First-principles data

With MACE-MPA-0 (machine-learned potential), we obtain for SeTeZn2 in P2, monoclinic (-1.2% equibiaxial strain in (100)) an average volume per atom of 23.7 A^3/atom.

With PBE, we obtain for bcc Ag an average volume per atom of 17.9 A^3/atom. Measurements on Ag (Fm-3m) find a volume of 16.87 Å³/atom (diffraction).

Calculations on GaN in P63/mmc with PBEsol yield an average volume per atom of 9.8 A^3/atom. In experiments on GaN (P63mc), the volume is 11.52 Å³/atom (diffraction).

Calculations on CuAl2-type CrSb2 in I4/mcm, tetragonal (treated as non-magnetic) with PBEsol yield an average volume per atom of 18.7 A^3/atom. Experiment gives CrSb2 (Pnnm) a volume of 22.59 Å³/atom (diffraction).

With PW91, we obtain for NaCl-type SSc an average volume per atom of 17.8 A^3/atom. When it is measured, the volume is 17.23 Å³/atom (diffraction).

Calculations on CrP8V in C2, monoclinic with AM05 yield an average volume per atom of 14.9 A^3/atom.

With PBE+D3(BJ), we obtain for Sn4S3Se3Te2 in P3m1 an average volume per atom of 24.6 A^3/atom.

Calculations on Al5GaP6 in P3m1, trigonal with r2SCAN yield an average volume per atom of 20.4 A^3/atom.

With PBE, we obtain for GeO4Si in Ima2, orthorhombic (P = 1.5 GPa) an average volume per atom of 16.8 A^3/atom.

Calculations on C3Nb2Ta in Immm, orthorhombic with optB88-vdW yield an average volume per atom of 11.2 A^3/atom.

With SevenNet-l3i5 (machine-learned potential), we obtain for Cs2HgInF6 in Fm-3m (at 3 GPa) an average volume per atom of 19.6 A^3/atom.

Calculations on ZrSi4GeN8 in I-4 (-0.8% biaxial strain in the (001) plane) with GFN1-xTB (tight binding) yield an average volume per atom of 11.2 A^3/atom.

Calculations on Ge3Si in R3m, rhombohedral (-2.4% equibiaxial strain in (11-20)) with PBE yield an average volume per atom of 22.2 A^3/atom.

Calculations on In5P2As3 in R3m with PBEsol yield an average volume per atom of 27.0 A^3/atom.

Calculations on Pb3Sn2O7 in I4/mmm (at 15 GPa) with optB88-vdW yield an average volume per atom of 13.8 A^3/atom.

With PET-OMAD-S (machine-learned potential), we obtain for C3Si3Ta5Ti in Cm, monoclinic (-0.75% equibiaxial strain in (001)) an average volume per atom of 13.5 A^3/atom.